Computed values

Crystal; Symmetry; Case; Functional; Remark; Result; experiment
tetragonal Ni2MnGa; No. 139; (100)-oriented surface, film 7.5 angstroms in thickness; r²SCAN; -; "electronic DOS in a window of about ±0.2 eV centered on the Fermi energy 0.562 states/eV per atom; spin polarisation near the Fermi level -21.84 %; maximum site-projected spin moment 4.043 μ_B"; -
AuCu3-type ScIn3; No. 221; -; LDA+SOC; doubtful; "electronic DOS in a window of about ±0.2 eV centered on the Fermi energy 0.516 states/eV per atom; Fermi velocity averaged over the Fermi surface 5.604 10⁵ m/s"; -
trigonal CoCuSn2; No. 164; -; GGA-PBEsol; -; "electronic DOS in a window of about ±0.2 eV centered on the Fermi energy 0.623 states/eV per atom; Fermi velocity averaged over the Fermi surface 5.539 10⁵ m/s; Hill-averaged shear modulus GH 47.52 GPa; isotropic Young's modulus in the Voigt–Reuss–Hill (VRH) scheme 125.4 GPa; C11 162.3 GPa; C12 98.78 GPa"; -
monoclinic CoCu4; No. 12; (100)-oriented surface, film 11.0 angstroms in thickness; WC; -; "electronic DOS in a window of about ±0.2 eV centered on the Fermi energy 0.823 states/eV per atom; spin polarisation near the Fermi level -58.59 %; maximum site-projected spin moment 1.589 μ_B"; -
hexagonal Mn3Ge; No. 194; -; GGA-PBEsol; -; "electronic DOS in a window of about ±0.2 eV centered on the Fermi energy 1.279 states/eV per atom; spin polarisation near the Fermi level 51.16 %; maximum site-projected spin moment 1.464 μ_B"; ordered moment = 2.5 μB (for Mn, roughly, at 100 K, by neutron diffraction, on a powder)
ScNbSe4; P2/m; -; rev-vdW-DF2; -; "electronic DOS in a window of about ±0.2 eV centered on the Fermi energy 0.210 states/eV per atom; Hill-averaged shear modulus GH 23.70 GPa; isotropic Young's modulus in the Voigt–Reuss–Hill (VRH) scheme 58.48 GPa"; -
monoclinic TiSnSe4; No. 10; -; LDA; -; electronic DOS in a window of about ±0.2 eV centered on the Fermi energy 0.310 states/eV per atom; -
tetragonal Mn2CoPd; No. 123; (110)-oriented surface, film 4.1 angstroms in thickness; vdW-DF2; -; "electronic DOS in a window of about ±0.2 eV centered on the Fermi energy 1.107 states/eV per atom; spin polarisation near the Fermi level -20.82 %; maximum site-projected spin moment 3.797 μ_B"; -
heazlewoodite (Ni3S2); -; (0001)-oriented surface, film 4.8 angstroms in thickness; GGA-PBE; -; electronic DOS in a window of about ±0.2 eV centered on the Fermi energy 1.277 states/eV per atom; -
hexagonal V2WC3; No. 190; (10-10)-oriented surface, film 4.3 angstroms in thickness; r²SCAN; -; electronic DOS in a window of about ±0.2 eV centered on the Fermi energy 0.950 states/eV per atom; -
orthorhombic TiPtSi2; No. 26; (010)-oriented surface, film 19.9 angstroms in thickness; GGA-PBE; -; electronic DOS in a window of about ±0.2 eV centered on the Fermi energy 0.567 states/eV per atom; -
tetragonal PtNiGe; No. 119; (100)-oriented surface, film 7.7 angstroms in thickness; GGA-PBEsol; -; electronic DOS in a window of about ±0.2 eV centered on the Fermi energy 0.736 states/eV per atom; -
TiVSi4; P21/m; (010) surface, 7.1 Å film; GGA-PBEsol; -; electronic DOS in a window of about ±0.2 eV centered on the Fermi energy 0.551 states/eV per atom; -
cubic Mg3La; No. 225; (110)-oriented surface, film 7.9 angstroms in thickness; GGA-PBEsol; -; electronic DOS in a window of about ±0.2 eV centered on the Fermi energy 0.840 states/eV per atom; -
monoclinic PdSeS; No. 14; (001)-oriented surface, film 11.6 angstroms in thickness; GGA-PBEsol; doubtful; electronic DOS in a window of about ±0.2 eV centered on the Fermi energy 0.248 states/eV per atom; -
monoclinic TaNbC2; No. 12; (010)-oriented surface, film 4.7 angstroms in thickness; r²SCAN; -; electronic DOS in a window of about ±0.2 eV centered on the Fermi energy 0.550 states/eV per atom; -
monoclinic VMoH; No. 8; (010)-oriented surface, film 4.7 angstroms in thickness; GGA-PBEsol; -; electronic DOS in a window of about ±0.2 eV centered on the Fermi energy 0.894 states/eV per atom; -
hexagonal Mn3Sn; No. 194; (0001)-oriented surface, film 4.3 angstroms in thickness; LDA; -; "electronic DOS in a window of about ±0.2 eV centered on the Fermi energy 1.170 states/eV per atom; spin polarisation near the Fermi level -58.43 %; maximum site-projected spin moment 3.638 μ_B"; -
MnP-type NiSi; Pnma; -; GGA-PBEsol; -; electronic DOS in a window of about ±0.2 eV centered on the Fermi energy 0.287 states/eV per atom; -
WSi2; -; (101)-oriented film, t ≈ 9 Å, outermost Si atoms replaced with Ge; GGA-PBEsol; -; electronic DOS in a window of about ±0.2 eV centered on the Fermi energy 0.426 states/eV per atom; -
Zr4CN3; C2/m; -; GGA-PBEsol; -; electronic DOS in a window of about ±0.2 eV centered on the Fermi energy 0.282 states/eV per atom; -
orthorhombic TiSe; No. 62; (100)-oriented surface, film 9.6 angstroms in thickness; RPBE; doubtful: the cells may differ in a second way, such as a distortion that only some of them made, so their differences needn't come from the stated change; electronic DOS in a window of about ±0.2 eV centered on the Fermi energy 0.784 states/eV per atom; -
TiSiGe; Fdd2; (100) surface, 6.1 Å film; LDA; -; electronic DOS in a window of about ±0.2 eV centered on the Fermi energy 0.773 states/eV per atom; -
tetragonal Ta2Si; No. 140; -; PW91; -; electronic DOS in a window of about ±0.2 eV centered on the Fermi energy 0.559 states/eV per atom; -
Ta3GeSi5; -; (001)-oriented film, approximately 13 Å in thickness, {0001}-oriented with respect to the parent hexagonal axes; GGA-PBEsol; -; electronic DOS in a window of about ±0.2 eV centered on the Fermi energy 0.630 states/eV per atom; -
cubic PdMg3; No. 221; -; GGA-PBE; -; electronic DOS in a window of about ±0.2 eV centered on the Fermi energy 0.322 states/eV per atom; -
EuGe2-type CaSi2; No. 164; (11-20)-oriented surface, film 7.8 angstroms in thickness; GGA-PBEsol; -; electronic DOS in a window of about ±0.2 eV centered on the Fermi energy 0.383 states/eV per atom; -
orthorhombic PdNiSi2; No. 25; (110)-oriented surface, film 6.8 angstroms in thickness; r2SCAN+rVV10; -; electronic DOS in a window of about ±0.2 eV centered on the Fermi energy 0.308 states/eV per atom; -
orthorhombic HfTaSi; No. 38; -; GGA-PBE; -; electronic DOS in a window of about ±0.2 eV centered on the Fermi energy 0.709 states/eV per atom; -
monoclinic MnCu5; No. 10; -; GGA-PBEsol; -; "electronic DOS in a window of about ±0.2 eV centered on the Fermi energy 0.461 states/eV per atom; spin polarisation near the Fermi level -36.61 %; maximum site-projected spin moment 3.540 μ_B"; -
purple plague (AuAl2); -; (110)-oriented surface, film 10.7 angstroms in thickness; GGA-PBE; doubtful; electronic DOS in a window of about ±0.2 eV centered on the Fermi energy 0.345 states/eV per atom; -
IrO2; P42/mnm; -; GGA-PBEsol; -; electronic DOS in a window of about ±0.2 eV centered on the Fermi energy 0.487 states/eV per atom; -